DFT results

Task: estimate the r²SCAN+rVV10 result for VAgRb2Se4 (space group Fddd).
Answer: net magnetic moment μ 0.0 μ_B/atom

Q: What does r²SCAN+D4 give for MoZn2O4 (space group Imm2)?
A: The net magnetic moment μ is 0.0 μ_B/atom.

Q: What does DFT-PBE give for Na3BF4I2 (space group Cmc21)?
A: The theoretical VBM–CBM gap is 4.1 eV.

Task: estimate the DFT (r2SCAN) result for AuCaLi (space group Pnma).
Answer: crystal density 6.08 g/cc, energy relative to competing phases -28 meV/atom, E_coh 2.99 eV atom⁻¹ and Fermi-level density of states 0.39 per eV per atom

Task: estimate the DFT (r2SCAN) result for CaEuC2O6 (space group P21/m) (remark: the magnetic order is undecided).
Answer: maximum magnetic moment on an individual atom 6.82 μ_B, magnetic polarization J 0.65 T and FM stabilisation energy against the most favourable competing order 0.0 meV per magnetic atom

Measurements on WCr2O6 (P42/mnm) find a volume of 10.28 Å³/atom (diffraction).
Task: estimate the r²SCAN+U result for WCr2O6 (space group P312).
Answer: V/N 10 Å^3/atom

Q: What does DFT (r2SCAN) give for Cr2LiK3O8 (space group P-3m1)?
A: The crystal density is 2.88 g/cc, the energy relative to competing phases is 7 meV/atom and the E_coh is 4.56 eV atom⁻¹.

Task: estimate the DFT (r2SCAN) result for Mn5P2Se2 (space group P-4m2).
Answer: formation energy -0.7 eV atom⁻¹